DFT results

Compound, Space group, System, experimental value, Method, Remark, Result
Sr2HfZrO6 (strontium hafnium zirconium oxide), No. 83, at the lattice parameters of Sr2HfTiO6, -, PBEsol, -, conduction-band effective mass 0.48 m₀
zinc blende CSn, -, -, -, LDA, doubtful: it includes the strain energy of another functional's geometry, enthalpy of formation 0.79 eV atom⁻¹
Cd4Te3Se, P-43m, -, -, r2SCAN, without LO-TO splitting, top zone-centre optical mode 162 cm^-1
GaAl2N3 (gallium aluminum nitride), No. 156, -, -, PBEsol, -, crystallographic density D_x 4.256 g/cm^3; average nearest-neighbour interatomic distance 1.901 Å; unit cell dimension a 3.124 Å; c 7.650 Å; ⟨d⟩ from the N site to its 4 NNs 1.913 Å
BiSbSe3, No. 62, "[010] axis strained by -3%, remaining dimensions unchanged", -, PBE+D3(BJ), -, average nearest-neighbour interatomic distance 2.737 Å; shortest Sb–neighbor distance in the first coordination shell 2.654 Å; maximum first-shell bond length around antimony 3.029 Å
α-GeSe, Pnma, +2% biaxial strain in the (100) plane, -, LDA, -, strain energy 5.722 meV/atom; half-trace of the in-plane stress tensor (compression negative) 2.054 GPa
LaVO3 (lanthanum vanadium oxide), No. 167, at the lattice parameters of LaNiO3, -, r2SCAN, -, average nearest-neighbour interatomic distance 2.027 Å; ⟨d⟩ from the V site to its 6 NNs 1.938 Å
AlN (aluminum nitride), No. 194, -, "AlN (F-43m): smallest direct gap = 5.93 eV (film, spectroscopic ellipsometry)", LDA, -, theoretical lowest direct band-gap energy E_dir 2.628 eV
CuZnS2 (copper zinc sulfide), No. 115, -, -, PBE, -, unit cell dimension a 3.738 Å; c 5.446 Å; crystallographic density D_x 4.212 g/cm^3; average nearest-neighbour interatomic distance 2.301 Å
WMo2S4Se2, Cm, -1.5% uniaxial strain along [010], -, PBE+D3(BJ), -, hole conductivity effective mass (directional harmonic mean) 0.787 m₀; strain energy 2.838 meV/atom; applied uniaxial stress (σ > 0 for tension) -3.287 GPa
In2SeTe, No. 160, "(0001) biaxial strain, ε = -4.5%", -, PBE+D3(BJ), -, theoretical VBM–CBM gap 0.62 eV
NbZr2TiO8, C222, -, -, PBE, doubtful: it includes the strain energy of another functional's geometry, enthalpy of formation -3.10 eV atom⁻¹